DFT results

Calculations on SnSr₆S₈ (space group No. 225) with TM yield a calculated band gap of 1.28 eV. Calculations on chalcopyrite CuBS₂ (uniaxial [110] strain of +0.5%) with HSE06 yield a calculated band gap of 2.76 eV. When unstrained CuBS2 (I-42d) is measured, the band gap is 3.61 eV (powder, UV-Vis diffuse reflectance). Calculations on Mo₄W₅ (space group No. 139) ((100) plane strained biaxially by -2%) with HISS yield a calculated band gap of 0.00 eV. With PBEsol, we obtain for Zn₅CdTe₆ (space group No. 156) (lattice parameters set to MgZn₅Te₆ values) a calculated band gap of 0.94 eV. With r2SCAN+SOC, we obtain for Y₆C₃Se₂S (space group No. 12) (at 1.5 gigapascals) (remark: doubtful: the gap is so narrow that the bands may be crossed or inverted) a calculated band gap of 0.04 eV. With HSE06+D3, we obtain for TeAsBr (space group P63mc) (on the lattice of TeAsCl) a calculated band gap of 1.41 eV. Calculations on Pt₃S₄TeSe (space group No. 8) with optB88-vdW (remark: doubtful: the gap is so narrow that the bands may be crossed or inverted) yield a calculated band gap of 0.14 eV. With GW (G0W0 from HSE06), we obtain for PbBr₃ (space group No. 12) a calculated band gap of 3.73 eV. Calculations on Zn5S3SeTe (space group R3m) with r2SCANh+SOC yield a calculated band gap of 1.01 eV. With r2SCAN0, we obtain for 1T-hafnium disulphide (space group No. 164) ([11̄00]–[112̄0] shear strain: +3%) a calculated band gap of 2.70 eV. In experiments on unstrained HfS2 (1T, CdI2-type, P-3m1), the band gap is 1.99 eV (300 K, optical absorption). With HISS+SOC, we obtain for ZnRu₂V (space group No. 225) (at 10 gigapascals) a calculated band gap of 0.00 eV. Calculations on ordered Ba₀.₅Ca₀.₅ZnGe (space group No. 164) (lattice parameters set to BaCaZn₂Sn₂ values) with BEEF-vdW yield a calculated band gap of 0.00 eV. With HSE06, we obtain for tantala (space group No. 12) a calculated band gap of 4.74 eV. As measured, Ta2O5 (phase not stated) has a band gap of 4.0 eV (n-type). With AK13, we obtain for BaSb (space group No. 189) a calculated band gap of 1.07 eV. Calculations on SnCa₄P (space group No. 123) with MN15-L yield a calculated band gap of 0.00 eV. Calculations on Hf₃SSe₄Te (space group No. 156) (uniaxial [112̄0] strain of +1%) with vdW-DF2 yield a calculated band gap of 0.00 eV. Calculations on InZn₃ScO₆ (space group No. 160) (at 2 gigapascals) with evGW0@r2SCAN yield a calculated band gap of 3.32 eV. With rev-vdW-DF2, we obtain for Al₃CuRu₂ (space group No. 65) a calculated band gap of 0.00 eV. With HSE06, we obtain for RbSrSbCl6 (space group P312) a calculated band gap of 4.47 eV. With evGW0@PBEsol, we obtain for ZnMgGeSe₃S (space group No. 1) a calculated band gap of 2.92 eV. Calculations on 3R-tungsten disulphide (uniaxial [11̄00] strain of -0.8%) with HSE06+D3 yield a calculated band gap of 1.73 eV. When unstrained WS2 (3R, R3m) is measured, the optical gap is 2.07 eV. With r2SCAN0, we obtain for Zn₂Lu₂AsSbO₂ (space group No. 99) a calculated band gap of 1.83 eV. Calculations on Y₃AsTe₂ (space group No. 164) ((0001) plane strained biaxially by +1.5%) with TM yield a calculated band gap of 0.00 eV. With HSE06, we obtain for Pd₈Mo (space group No. 139) a calculated band gap of 0.00 eV.